Computed values

trigonal Sc$_2$Ge$_2$Se$_5$ (P$\bar{3}$m1)
functional: LDA
remark: doubtful: it includes the strain energy of another functional's geometry
energy of formation: -1.00 eV per atom

tetragonal ThRh$_2$Si$_2$ (I4/mmm)
functional: PBEsol
energy of formation: -1.14 eV per atom

monoclinic NiCrO$_4$ (C2/m)
functional: LDA
energy of formation: -1.56 eV per atom

rhombohedral GeCr$_2$SiTe$_6$ (R3), 2D sheet, thickness 1 layer
functional: r²SCAN+rVV10
remark: doubtful: it includes the strain energy of another functional's geometry
energy of formation: -0.24 eV per atom

hexagonal Ca$_3$Ag$_3$Sb$_2$As (P$\bar{6}$2m)
functional: WC
energy of formation: -0.77 eV per atom

monoclinic ordered Bi$_2$Se$_{0.5}$Te$_{2.5}$ (Pm), 2D sheet, thickness 1 layer
functional: PET-MAD-S 1.6 (machine-learned potential)
remark: doubtful: it includes the strain energy of another functional's geometry
energy of formation: -0.28 eV per atom

monoclinic CoIr$_3$Si$_4$ (Pm)
functional: rSCAN
remark: doubtful: it includes the strain energy of another functional's geometry
energy of formation: -0.61 eV per atom

monoclinic PtRhTe$_4$ (C2/m)
functional: r²SCAN+rVV10
remark: doubtful: it includes the strain energy of another functional's geometry
energy of formation: -0.46 eV per atom

tetragonal CdP$_2$ (I4$_1$22)
functional: PBEsol
energy of formation: -0.10 eV per atom

rhombohedral SrPbF$_4$ (R$\bar{3}$m)
functional: PBEsol
energy of formation: -3.16 eV per atom

hexagonal Na$_3$Bi (P6$_3$/mmc)
functional: WC
remark: doubtful: it includes the strain energy of another functional's geometry
energy of formation: -0.40 eV per atom
experiment: formation enthalpy = -190.5 kJ/mol

trigonal LiAuSn$_2$ (P$\bar{3}$m1)
functional: rev-vdW-DF2
remark: doubtful: it includes the strain energy of another functional's geometry
energy of formation: -0.23 eV per atom

monoclinic ordered Ta$_{0.5}$Nb$_{0.5}$P (Pc)
functional: MACE-MPA-0+D3(BJ) (machine-learned potential)
energy of formation: -1.02 eV per atom

beta-FeB
functional: LDA
remark: doubtful: it includes the strain energy of another functional's geometry
energy of formation: -0.41 eV per atom
experiment: formation enthalpy = -71.2 kJ/mol (orthorhombic)

tetragonal Sr$_2$HfTiO$_6$ (I4/m)
functional: LDA
remark: doubtful: it includes the strain energy of another functional's geometry
energy of formation: -3.66 eV per atom

tetragonal Li$_3$AgCl$_3$Br (I4mm)
functional: PBEsol
remark: doubtful: it includes the strain energy of another functional's geometry
energy of formation: -1.51 eV per atom

monoclinic PdTa$_2$S$_4$Te$_2$ (Cm)
functional: PET-MAD-S 1.6 (machine-learned potential)
remark: doubtful: it includes the strain energy of another functional's geometry
energy of formation: -0.78 eV per atom

wurtzite InSb
functional: PET-OMat-S+D3(BJ) (machine-learned potential)
energy of formation: -0.03 eV per atom
experiment: InSb (F-43m): formation enthalpy = -30.5 kJ/mol, or -0.158 eV/atom

orthorhombic MgCdTeSe (I2$_1$2$_1$2$_1$)
functional: PBEsol
energy of formation: -0.73 eV per atom

NbSeTe (P-3m1), sheet, 1 layer
functional: PBE+D3(BJ)
energy of formation: -0.50 eV per atom

monoclinic Li$_2$CS$_2$O (Cc)
functional: PBE
remark: doubtful: it includes the strain energy of another functional's geometry
energy of formation: -0.94 eV per atom

trigonal ordered Sn$_{0.25}$Si$_{0.25}$Ge$_{0.5}$ (P3m1)
functional: MACE-MPA-0 (machine-learned potential)
energy of formation: 0.08 eV per atom

Sm3InN (Pm-3m)
functional: PBE
energy of formation: -0.78 eV per atom

rhombohedral Bi$_2$Te$_3$ (R$\bar{3}$m), 2D sheet, thickness 1 layer
functional: PBE+D3
energy of formation: -0.18 eV per atom

orthorhombic SnSi$_4$CGe$_4$ (Imm2)
functional: r²SCAN+D3(BJ)
remark: doubtful: it includes the strain energy of another functional's geometry
energy of formation: 0.24 eV per atom

trigonal TaNb$_5$O$_9$Se$_3$ (P31m)
functional: PBE+D3(BJ)
energy of formation: -1.80 eV per atom

BaCaSr2Zr4O12 (Imm2)
functional: MACE-MPA-0 (machine-learned potential)
energy of formation: -3.34 eV per atom

monoclinic ordered Ti$_{1.5}$Zr$_{1.5}$N$_2$ (Cm)
functional: PET-OMat-S (machine-learned potential)
energy of formation: -1.40 eV per atom

orthorhombic MnFeCo$_2$ (Immm)
functional: PBEsol
remark: doubtful: it includes the strain energy of another functional's geometry
energy of formation: 0.12 eV per atom

orthorhombic Zr$_2$Pt$_2$Si$_3$Ge (Pmm2)
functional: MACE-MPA-0 (machine-learned potential)
energy of formation: -0.66 eV per atom

rhombohedral BiSbSeS$_2$ (R3m)
functional: r²SCAN+D3(BJ)
remark: doubtful: it includes the strain energy of another functional's geometry
energy of formation: -0.38 eV per atom

monoclinic BiSb$_3$Se$_2$Te$_4$ (Cm)
functional: r²SCAN+D3(BJ)
energy of formation: -0.24 eV per atom